Computed values

vdW-DF3-opt1 gives Zr2PtGe in P2_1/m a D(E) averaged from about 0.2 eV below to about 0.2 eV above EF of 0.797 states/eV per atom.
r²SCAN gives a neutral Cu vacancy defect (VCu) in ZrIr2Cu in P4/mmm (32-atom simulation cell) an average outward relaxation of the first-neighbor shell around the defect of -0.025 Å and a maximum host-atom displacement of 0.113 Å.
r²SCAN predicts that the CsPbCl2Br (100) surface in P4/mbm (film thickness 7.7 Å) has a surface energy of 0.13 J/m².
GGA-PBEsol predicts that an Au-for-Ag substitution (AuAg) in 2H delafossite AgAlO2 (1-in-8 replacement) has a substitution energy of 0.16 eV.
HSE predicts that a Co-for-Sn substitution (CoSn) in NaCl-type SnSe (6.25% Co-doped) (remark: doubtful) has a calculated max. energy gap near EF of 1.188 eV, a calculated ε(lowest unoccupied) − ε(highest occupied) of 1.188 eV and a net magnetic moment of the simulation cell (spin only) of 3 μ_B. As measured, undoped SnSe (orthorhombic GeSe-type, Pnma) has a band gap of 0.92 eV.
GGA-PBEsol gives the AlB2-type BaGa2 (11-20) surface (film thickness 13.1 Å) a D(E) averaged from about 0.2 eV below to about 0.2 eV above EF of 0.893 states/eV per atom.
GGA-PBEsol predicts that AgCuIn4 in Fmmm has a D(E) averaged from about 0.4 eV below to about 0.4 eV above EF of 0.350 states/eV per atom.
MS-PBEl predicts that linzhiite (FeSi2) has a D(E) averaged from about 0.4 eV below to about 0.4 eV above EF of 0.368 states/eV per atom.
r²SCAN predicts that a Br-for-Cl substitution (BrCl) (6-fold site) in CsLiCl2 in P4/nmm (1-in-16 replacement) has a substitution energy of 0.39 eV.
rVV10 predicts that the NiCuTe (001) surface in P4/nmm (film thickness 17.3 Å) (remark: doubtful: it includes the strain energy of another functional's geometry) has a surface energy of 0.57 J/m².
HSEsol predicts that the Rh2ZnGe (110) surface in P4/mmm (film thickness 8.5 Å) has a work function Φ of 4.84 eV.
HSE gives YScTa2O8 in C2 a calculated energy band gap of 5.44 eV.
DFT-LDA gives the (11-20) surface of AlB2-type TaB2 in P6/mmm (4.6 Å film) (remark: doubtful) a work function Φ of 5.47 eV. Experimentally, TaB2 (P6/mmm) has a work function of 4.09 eV (298 K).
HSE predicts that Y substituting for La in LaIrAl6 in P4/mmm (1 in 4) has a D(E) averaged from about 0.4 eV below to about 0.4 eV above EF of 0.263 states/eV per atom.
GGA-PBEsol predicts that Rh5SiGe2 in Pmc21 has a D(E) averaged from about 0.4 eV below to about 0.4 eV above EF of 0.515 states/eV per atom, a highest Gamma-point phonon wavenumber of the calculated cell of 362.8 1/cm and an excess enthalpy over a mechanical mixture of Pbam Rh5Si3 and Pbam Rh5Ge3 of 12.63 meV atom⁻¹.
GGA-PBEsol gives the (110) surface of Y2ZrAs3 in I4/mmm (11.3 Å film) a D(E) averaged from about 0.2 eV below to about 0.2 eV above EF of 0.277 states/eV per atom.